r2SCAN gives orthorhombic YAgHfS4 (#74) (at 300 K) a phonon frequency at 50% of cumulative κ_lat (grain size 100 nm) of 41 cm^-1 and a phonon frequency at 90% of cumulative κ_lat (grain size 100 nm) of 170 cm^-1.

r2SCAN predicts that monoclinic CoCr2Se4 (#12) (at 600 K) has a frequency ω at which the normalized cumulative κL reaches 50% of 58 cm^-1 and a frequency ω at which the normalized cumulative κL reaches 90% of 135 cm^-1.

HSE06 + spin-orbit coupling predicts that valence-band holes in monoclinic ordered In0.25Ga0.75N (#8) has a Seebeck coefficient (1e+18 cm⁻³ doping, 300 K) of 522 μV/K, a Seebeck coefficient (1e+19 cm⁻³ doping, 300 K) of 327 μV/K, a Seebeck coefficient (1e+20 cm⁻³ doping, 300 K) of 159 μV/K and a Seebeck coefficient (1e+21 cm⁻³ doping, 300 K) of 82 μV/K.

As measured, SrHgO2 (P3221) has a volume of 20.14 Å³/atom (diffraction). r2SCAN predicts that rhombohedral SrHgO2 (#166) has an average volume per atom of 20.2 Å³ per atom.

r2SCAN predicts that Sr2ThH8 (Immm) (at 300 K) has a phonon frequency at 50% of cumulative κ_lat (grain size 100 nm) of 89 cm^-1 and a phonon frequency at 90% of cumulative κ_lat (grain size 100 nm) of 152 cm^-1.

r²SCAN + spin-orbit coupling gives valence-band holes in triclinic AgBSe2 (#2) (remark: The undoped crystal's own electrons and holes change the coefficient by 10 μV/K or more up to 10¹⁸ per cm³ at 900 K, and the second set's often at heavier doping and lower temperature too. Those values hang on the gap, and on giving electrons and holes the same relaxation time. r2SCAN usually makes a gap too narrow. HSE06 gives these bands a gap of 1.67 eV) a Seebeck coefficient (1e+18 cm⁻³ doping, 900 K) of 659 μV/K, a Seebeck coefficient (1e+19 cm⁻³ doping, 900 K) of 485 μV/K, a Seebeck coefficient (1e+20 cm⁻³ doping, 900 K) of 291 μV/K and a Seebeck coefficient (1e+21 cm⁻³ doping, 900 K) of 120 μV/K.

r2SCAN gives orthorhombic Ga3Al2P3S3 (#25) (remark: signs depend on the cell's orientation) a piezoelectric coefficient e15 of 0.16 C m⁻², a piezoelectric coefficient e24 of 0.23 C m⁻², a piezoelectric coefficient e31 of 0.02 C m⁻², a piezoelectric coefficient e32 of 0.01 C m⁻² and a piezoelectric coefficient e33 of -0.02 C m⁻².

r²SCAN + spin-orbit coupling predicts that rhombohedral ordered Hg0.2Cd0.8Te (#160) (remark: The undoped crystal's own electrons and holes change the coefficient by 10 μV/K or more up to 10¹⁸ per cm³ at 600 K and up to 10¹⁹ at 900 K, and the second set's often at heavier doping and lower temperature too. Those values, of which some even have their sign reversed, hang on the gap, and on giving electrons and holes the same relaxation time. r2SCAN usually makes a gap too narrow. HSE06 gives these bands a gap of 0.75 eV) has a ni at room temperature of 7.2e+14 per cm³, a ni at 600 K of 1.2e+17 per cm³ and a ni at 900 K of 9.6e+17 per cm³.

As measured, Nb3Si (A15, Pm-3n) has a Debye temperature of 310 K. r2SCAN gives Ti3P-type Nb3Si (P42/n) a largest phonon frequency in the Brillouin zone of 416 cm^-1, an average phonon frequency of 219 cm^-1, a TD derived from the average phonon frequency of 420 K, a widest gap in the phonon density of states of 89 cm^-1, a vibrational energy at 0 K of 40.7 meV/atom and an isochoric specific heat capacity (298 K) of 0.292 J g⁻¹ K⁻¹.

r2SCAN predicts that tetragonal Ta4CoP (#124) has a bulk resistivity at room temperature of 110.0 micro-ohm cm.

r²SCAN+rVV10 gives orthorhombic TaNiS5 (#63) (at 600 K) (remark: metallic, and in good metals electrons carry most of the heat; the lattice part leaves out scattering by electrons, so may be too high) a lattice thermal conductivity (kL) of 5.9 W/(m·K), a lattice thermal conductivity without isotope scattering of 5.9 W/(m·K), a κ_lat (grain size 100 nm) of 4.3 W/(m·K), a lattice contribution to the thermal diffusivity of 2.7 mm²/s, a constant-volume heat capacity of 2.17 MJ/(m³ K) and an anharmonic linewidth/frequency (heat-capacity-weighted, %) of 2.2.

r2SCAN predicts that triclinic Y2MoO3(SeO3)3 (#2) has a nearest-neighbour Se–O distance of 1.67 Å, a nearest-neighbour Mo–O distance of 1.74 Å and a nearest-neighbour Y–O distance of 2.30 Å.

r2SCAN gives tetragonal Hf2RhAu3 (#99) a ρ (I ∥ a) at room temperature of 35 micro-ohm cm and a c-axis resistivity at room temperature of 130 micro-ohm cm.

r²SCAN + spin-orbit coupling predicts that holes in AsS2 (C2) has a Seebeck coefficient (1e+18 cm⁻³ doping, 600 K) of 656 μV/K, a Seebeck coefficient (1e+19 cm⁻³ doping, 600 K) of 458 μV/K, a Seebeck coefficient (1e+20 cm⁻³ doping, 600 K) of 266 μV/K and a Seebeck coefficient (1e+21 cm⁻³ doping, 600 K) of 106 μV/K.

r²SCAN + spin-orbit coupling predicts that rhombohedral GaGeSe (#166) (remark: The undoped crystal's own electrons and holes change the coefficient by 10 μV/K or more up to 10¹⁸ per cm³ at 900 K, and the second set's often at heavier doping and lower temperature too. Those values hang on the gap, and on giving electrons and holes the same relaxation time. r2SCAN usually makes a gap too narrow. HSE06 gives these bands a gap of 0.98 eV) has a S (undoped, τ ∝ 1/DOS, 600 K) of -534 μV/K and a S (undoped, τ ∝ 1/DOS, 900 K) of -360 μV/K.

r2SCAN gives BaSrTi2O6 (I4mm) a fixed-lattice el-ph contribution to dE_g/dT at room temperature of 0.30 meV/K, a zero-point vibrational correction to the bandgap without lattice expansion of -354 meV and a fixed-lattice el-ph ΔEg(300 K) including ZPR of -250 meV.

r²SCAN + spin-orbit coupling gives valence-band holes in orthorhombic ZrGeTe4 (#36) (remark: The undoped crystal's own electrons and holes change the coefficient by 10 μV/K or more up to 10¹⁹ per cm³ at 600 K and up to 10¹⁹ at 900 K, and the second set's often at heavier doping and lower temperature too. Those values, of which some even have their sign reversed, hang on the gap, and on giving electrons and holes the same relaxation time. r2SCAN usually makes a gap too narrow. HSE06 gives these bands a gap of 0.62 eV) a Seebeck coefficient (1e+18 cm⁻³ doping, 600 K) of 154 μV/K, a Seebeck coefficient (1e+19 cm⁻³ doping, 600 K) of 310 μV/K, a Seebeck coefficient (1e+20 cm⁻³ doping, 600 K) of 169 μV/K and a Seebeck coefficient (1e+21 cm⁻³ doping, 600 K) of 65 μV/K.

r2SCAN predicts that CaZn2Ti2O7 (Imm2) (at 300 K) has a lattice thermal conductivity κL in the a direction of 6.7 W/(m·K), a phonon thermal conductivity along b of 4.4 W/(m·K) and a lattice thermal conductivity along the c axis of 5.6 W/(m·K).

r²SCAN + spin-orbit coupling gives holes in CaF2 (Fm-3m) a Seebeck coefficient (1e+18 cm⁻³ doping, 900 K) of 920 μV/K, a Seebeck coefficient (1e+19 cm⁻³ doping, 900 K) of 722 μV/K, a Seebeck coefficient (1e+20 cm⁻³ doping, 900 K) of 524 μV/K and a Seebeck coefficient (1e+21 cm⁻³ doping, 900 K) of 329 μV/K.

r2SCAN gives orthorhombic Al2O3 (#61) (at 300 K) a third-order anharmonic force in classically sampled thermal configurations as a percent of the harmonic force of 10, a 100 × τ_4ph⁻¹/τ_total⁻¹ for heat-carrying modes of 3 and a percentage contribution of tunneling to thermal conductivity of 6.

HSE06 + spin-orbit coupling predicts that monoclinic InTeS (#14) has an undoped thermopower at room temperature with ∇T along the direction of best electrical conduction of 690 μV/K, an undoped thermopower at 600 K with ∇T along the direction of best electrical conduction of 422 μV/K, an undoped thermopower at 900 K with ∇T along the direction of best electrical conduction of 315 μV/K, an intrinsic thermopower along the second most conductive direction at room temperature of -415 μV/K, an intrinsic thermopower along the second most conductive direction at 600 K of -176 μV/K and an intrinsic thermopower along the second most conductive direction at 900 K of -119 μV/K.

r²SCAN + spin-orbit coupling gives valence-band holes in orthorhombic NO3Br (#19) a Seebeck coefficient (1e+18 cm⁻³ doping, 900 K) of 754 μV/K, a Seebeck coefficient (1e+19 cm⁻³ doping, 900 K) of 556 μV/K, a Seebeck coefficient (1e+20 cm⁻³ doping, 900 K) of 359 μV/K and a Seebeck coefficient (1e+21 cm⁻³ doping, 900 K) of 176 μV/K.

r2SCAN predicts that trigonal SrAgRhF6 (#149) has a mean ε∞ of 2.54.

r²SCAN+U+rVV10 and HSE06 predicts that tetragonal Ca2FeO3Br (#129) has a high-frequency dielectric constant of 4.01, a real part of the refractive index of 2.00, a Δn of 0.077, a reflectance in the transparent region below the gap of 0.111, an electronic dipole polarizability of 12.9 Å³ per formula unit and a frequency of the highest polar LO mode of 759 cm^-1.

r²SCAN+U and HSE06 predicts that CaNiF5 (C2/c) has a low-frequency dielectric constant of 5.3.

HSE06 + spin-orbit coupling gives conduction-band electrons in monoclinic KNO2 (#8) (remark: The electrons are so heavy that they may hop rather than move in bands, which the calculation assumes) a Seebeck coefficient (1e+18 cm⁻³ doping, 300 K) of -788 μV/K, a Seebeck coefficient (1e+19 cm⁻³ doping, 300 K) of -590 μV/K, a Seebeck coefficient (1e+20 cm⁻³ doping, 300 K) of -392 μV/K and a Seebeck coefficient (1e+21 cm⁻³ doping, 300 K) of -197 μV/K.

r²SCAN + spin-orbit coupling predicts that conduction-band electrons in 413 MAX phase AlTi4N3 (remark: The undoped crystal's own electrons and holes change the coefficient by 10 μV/K or more up to 10²¹ per cm³ at 300 K, up to 10²¹ at 600 K and up to 10²¹ at 900 K, and the second set's often at heavier doping and lower temperature too. Those values hang on the overlap, and on giving electrons and holes the same relaxation time. r2SCAN can close a real gap. HSE06 gives these bands no gap) has a Seebeck coefficient (1e+18 cm⁻³ doping, 600 K) of -30 μV/K, a Seebeck coefficient (1e+19 cm⁻³ doping, 600 K) of -30 μV/K, a Seebeck coefficient (1e+20 cm⁻³ doping, 600 K) of -34 μV/K and a Seebeck coefficient (1e+21 cm⁻³ doping, 600 K) of -56 μV/K.

r²SCAN+U predicts that Sr2MnAsO6 (I4/m) (at 300 K) has a lattice thermal conductivity (kL) of 5.3 W/(m·K), a lattice thermal conductivity without isotope scattering of 5.3 W/(m·K), a κ_lat (grain size 100 nm) of 4.1 W/(m·K), a lattice contribution to the thermal diffusivity of 1.9 mm²/s, a constant-volume heat capacity of 2.87 MJ/(m³ K) and an anharmonic linewidth/frequency (heat-capacity-weighted, %) of 2.6.

PBEsol + spin-orbit coupling gives tetragonal PtAuAl4 (#123) a SC gap of 0.021 meV, a superconducting London penetration depth of 33 nm, a superconducting coherence length of 7000 nm, an electronic heat capacity coefficient renormalised by electron-phonon coupling of 6.9 mJ/(K² mol of formula units), a density of states at the Fermi level for both spins of 0.36 per eV per atom and a Drude plasma energy of 7.0 eV.

r²SCAN+rVV10 predicts that tetragonal K5AuO2Te (#123) (at 300 K) has a phonon frequency at 50% of cumulative κ_lat (grain size 100 nm) of 49 cm^-1 and a phonon frequency at 90% of cumulative κ_lat (grain size 100 nm) of 124 cm^-1.

r2SCAN gives alpha-NbO2 (I41/a) a position of the strongest infrared absorption band of 563 cm^-1, an absolute infrared intensity of the most intense band of 1903 km/mol, an infrared intensity sum of 4481 km/mol and a frequency of the highest polar LO mode of 767 cm^-1.

r²SCAN+U gives triclinic Co(VO)2(PO4)2·4H2O (#2) an averaged Co self-IFC of 197 N/m, an averaged V self-IFC of 575 N/m, an averaged H self-IFC of 266 N/m, an averaged P self-IFC of 987 N/m and an averaged O self-IFC of 408 N/m.